First-principles data

When a (110) slab of TiCoNiGa intermetallic (F-43m) (thickness t = 8.2 Å) is calculated with DFT-PBEsol, the magnetization M is 0.00 μB/atom.

We ran DFT-HSE06 on Pb2SnSTeSe (Cmcm) and found that its enthalpy of formation is -0.41 eV/atom.

We ran DFT-HSE06 on Hg substituting for In (site 3 of 5) in In5N3P2 (Cm) (1 in 15) and found that its substitution energy E<sub>sub</sub> is 1.18 eV.

We ran r2SCAN+D3(BJ) on a (110) slab of Zr<sub>2</sub>ZnIn intermetallic (P4/mmm) (thickness t = 4.3 Å) and found that its WF is 3.68 eV.

When a (001) slab of CrCu<sub>8</sub> intermetallic (I4/mmm) (thickness t = 3.6 Å) is calculated with DFT-r2SCAN, the WF is 4.53 eV.

When a vanadium-for-tantalum substitution in TaPdCu<sub>4</sub> intermetallic (F-43m) (1 of 4 replaced) is calculated with OFR2, the spin polarisation of the electronic states near the Fermi level is 9.25 %, the M<sub>tot</sub> per cell is 2.181 μB and the maximum local spin moment is 1.987 μB.

When a (10-11) slab of HfCu<sub>2</sub> intermetallic (P6/mmm) (thickness t = 11.2 Å) is calculated with r2SCAN+SOC, the WF is 4.26 eV.

We ran MACE-MPA-0 (machine-learned potential) on Sb substituting for Hg in Cu2HgSiSe2Te2 (Fmm2) (1 in 4) and found that its substitution energy E<sub>sub</sub> is 0.80 eV.

When Ti3NiGe2Si2 (Pm) is calculated with DFT-r2SCAN, the unit-cell parameter a is 4.921 Å, the unit cell dimension b is 3.623 Å and the lattice constant c is 6.830 Å.

When P<sub>C</sub> in KCN<sub>6</sub>O<sub>2</sub> (P-1) (1 of 4 replaced) is calculated with DFT-PBEsol, the M<sub>tot</sub> per cell is 1 μB and the maximum local spin moment is 0.124 μB.

When the (100) surface of Mo3IrPt2 (P2/m) (14.6 Å film) is calculated with r2SCAN+D3(BJ), the surface energy per unit area is 3.10 J/m2.

We ran r2SCAN+D3(BJ) on NbMoSe4 (Pmma) and found that its bulk elastic modulus is 48 GPa.

We ran DFT-HSE06 on a (001) slab of ZnSi<sub>2</sub>O<sub>5</sub> (Cmcm) (thickness t = 14.6 Å) and found that its theoretical minimum vertical band gap is 5.034 eV.

When As<sub>S</sub> (site 1 of 3) in barium hafnium sulfide Ba<sub>2</sub>HfS<sub>4</sub> (P2<sub>1</sub>/m) (1 of 16 replaced) is calculated with DFT-PBEsol, the M<sub>tot</sub> per cell is 1 μB and the maximum local spin moment is 0.393 μB.

We ran r2SCAN+SOC on Mo substituting for W in Zn3WN4 (Pmn21) (1 in 4) and found that its theoretical maximum bandgap in the neighbourhood of the Fermi energy is 2.727 eV and its theoretical energy gap between occupied and unoccupied states is 2.727 eV. When undoped Zn3WN4 (Pmn21) is measured, the band gap is 4.0 eV (powder, diffuse reflectance).

We ran DFT-HSE06 on a (110) slab of PdAu<sub>8</sub> intermetallic (I4/mmm) (thickness t = 18.2 Å) (remark: doubtful: it includes the strain energy of another functional's geometry) and found that its surface energy per unit area is 0.99 J/m2.